DFT results

Mn2LaSiN (Cmcm), [100] axis strained uniaxially by -0.75% / DFT (r2SCAN) / maximum local spin moment 3.463 μB / E_strained − E_unstrained 0.528 meV atom⁻¹ / axial stress under uniaxial loading (tensile positive) -1.097 GPa
CrBaLi2O4 (I-42m), ↑↑↓↓ spin order / DFT-PBEsol / maximum local spin moment 1.434 μB / total energy with respect to the solution started from parallel spins -1.087 meV per Cr atom
FeTaTe2 (P3m1), UUD spin structure / PBEsol+SOC / maximum local spin moment 0.969 μB / maximum magnitude of the site-projected orbital moment 0.034 μB
CrMgRbBr6 (P312) / HLE16 / maximum local spin moment 3.659 μB
MnMg2Se3 (Imm2) / BEEF-vdW / maximum local spin moment 4.287 μB
Ba2UMnS6 (Fm-3m) / LDA+U / maximum local spin moment 4.108 μB
wurtzite-stannite MnCu2SiSe4 / DFT (r2SCAN) / maximum local spin moment 4.316 μB
V2MgP2O10 (C2/m) / DFT (r2SCAN) / maximum local spin moment 1.042 μB
Mg4MnCd3S4Te4 (Cm), +4.5% uniaxial strain along [010] / LAK / maximum local spin moment 4.434 μB
β-oxygen (R-3m), under biaxial strain of -2% in the (0001) plane / DFT (r2SCAN) / maximum local spin moment 0.653 μB
C4H12Br4FeP (F-43m), at 1 GPa / DFT (LDA) / maximum local spin moment 3.553 μB
FeCs2Se2 (Ibam) / HISS / maximum local spin moment 3.674 μB
CrRbS2O8 (P-3), strained +1.2% in shear between [0001] and [1-100] / DFT (r2SCAN) / maximum local spin moment 2.843 μB / E_strained − E_unstrained 0.165 meV atom⁻¹ / shear stress component 0.307 GPa
CdErCsTe3 (Cmcm), [001] axis strained uniaxially by +1.5% / DFT (r2SCAN) / maximum local spin moment 2.840 μB
nickel(II) molybdate (Cmcm), 90° spin spiral / rVV10+U / maximum local spin moment 1.819 μB / ΔE with respect to the FM-start solution -1.786 meV per Ni atom; vs measured: NiMoO4 (C2/m): ordered moment 1.62 μB (for Ni, 1.5 K, neutron powder diffraction)
Fe2RuPb3O9 (P4/mmm) / hybrid DFT (HSE06) / maximum local spin moment 3.923 μB
BaNiTe2O8 (R-3), spins parallel / HLE16 / maximum local spin moment 1.496 μB
AlCoMn2 (F-43m), under biaxial strain of +0.75% in the (110) plane / DFT (r2SCAN) / maximum local spin moment 3.627 μB / E_strained − E_unstrained 1.283 meV atom⁻¹ / direction-averaged in-plane stress σ_ip (positive for tension) 2.229 GPa
NiMnBa2As2N (P1), UUD spin structure / HISS / maximum local spin moment 2.845 μB
SnMnTl2Te4 (I-42m), under biaxial strain of -1% in the (001) plane / DFT-PBEsol / maximum local spin moment 3.973 μB / E_strained − E_unstrained 1.037 meV atom⁻¹ / direction-averaged in-plane stress σ_ip (positive for tension) -0.470 GPa
ZrMnY2S6 (R3), under biaxial strain of +0.8% in the (10-10) plane / hybrid DFT (HSE06) / maximum local spin moment 4.515 μB / E_strained − E_unstrained 0.832 meV atom⁻¹ / direction-averaged in-plane stress σ_ip (positive for tension) 0.787 GPa
double perovskite CoCa2TeO6, spins antiparallel between neighbouring (001) planes / DFT-PBEsol / maximum local spin moment 2.476 μB / total energy with respect to the ferromagnetically initialised solution 9.17 meV per Co atom; vs measured: CoCa2TeO6 (P21/c): ordered moment 2.37 μB (for Co, at 2.2 K, by neutron diffraction, on a powder)
MnBa2B2O6 (C2/m), moments aligned ferromagnetically / DD-RSH-CAM / maximum local spin moment 4.687 μB
CoGeF4 (C2/c), at 3 GPa / BEEF-vdW / maximum local spin moment 2.685 μB
GdCsO2 (P63/mmc), under biaxial strain of +4.5% in the (0001) plane / TM / maximum local spin moment 6.747 μB / E_strained − E_unstrained 44.67 meV atom⁻¹ / direction-averaged in-plane stress σ_ip (positive for tension) 8.266 GPa
Cu2Y3GdO8 (Amm2), +2% strain along [010], no Poisson relaxation / DFT (r2SCAN) / maximum local spin moment 6.914 μB / E_strained − E_unstrained 5.980 meV atom⁻¹ / axial stress under uniaxial loading (tensile positive) 7.614 GPa
RuLuCa2O6 (C2/m) / DFT-PBEsol / maximum local spin moment 1.928 μB
Ca2NiN2 (I4/mmm) / PBEsol+U+SOC / maximum local spin moment 1.242 μB / maximum magnitude of the site-projected orbital moment 0.138 μB
NiSr2SeO6 (I4/m), lattice fixed to that of Sr2NiTeO6 / hybrid DFT (HSE06) / maximum local spin moment 1.763 μB
Pd5VTe (P4/mmm) / hybrid DFT (HSE06) / maximum local spin moment 1.991 μB
TiSc3O (Pm-3m) / hybrid DFT (HSE06) (remark: not the ground state; doubtful: differences from other cells or methods may come from unequal k-meshes, smearings or other settings) / maximum local spin moment 1.839 μB
ErRbS2 (R-3m), at 2 GPa / PBEsol+SOC / maximum local spin moment 2.621 μB / maximum magnitude of the site-projected orbital moment 4.060 μB